Computed values

At the r2SCAN+U level, NaNiFeO3 in P2_1/m shows a calculated band-gap energy of 2.38 eV.
At the r2SCAN+rVV10 level, Hg2GeS4 in I-4 shows a calculated band-gap energy of 1.39 eV.
Experiment gives LiCaAlF6 (P-31c) an optical gap of 10.7 eV (optical absorption edge). At the HSE06 level, LiCaAlF6 in P4_2nm shows a calculated band-gap energy of 9.58 eV.
According to HSE06, NaAg(NO2)2 in C2/m has a calculated band-gap energy of 2.98 eV.
According to HSE06, LiFeCl4 in P-42c has a calculated band-gap energy of 3.69 eV.
At the HSE06 level, RbTlBr3 in P-1 shows a calculated band-gap energy of 2.71 eV.
At the DD-r2SCANH with spin-orbit coupling level, CsH2PO4 in P21 shows a calculated band-gap energy of 9.80 eV.
According to r2SCAN+U, Bi3Mn2Sb3O14 in R-3m has a calculated band-gap energy of 1.85 eV.
At the r2SCAN level, YMnV2O6 in Pmc21 shows a calculated band-gap energy of 0.00 eV.
At the HSE06 level, CuZn2BS4 in I-42m shows a calculated band-gap energy of 3.40 eV.
According to HSE06, HgC4F6 in P-1 has a calculated band-gap energy of 5.02 eV.
According to r2SCAN, Ni2Mn3O8 in R3m has a calculated band-gap energy of 1.13 eV.
At the r2SCAN level, YZrO2N in P-3m1 shows a calculated band-gap energy of 2.50 eV.
At the HSE06 level, K2NaIF2 in Pnma shows a calculated band-gap energy of 3.68 eV.
As measured, Be3N2 (Ia-3) has a band gap of 3.8 eV (film, ellipsometry). At the r2SCANh level, hexagonal Be3N2 shows a calculated band-gap energy of 4.74 eV.
At the PBE level, BiVO4 in Cm shows a calculated band-gap energy of 2.92 eV.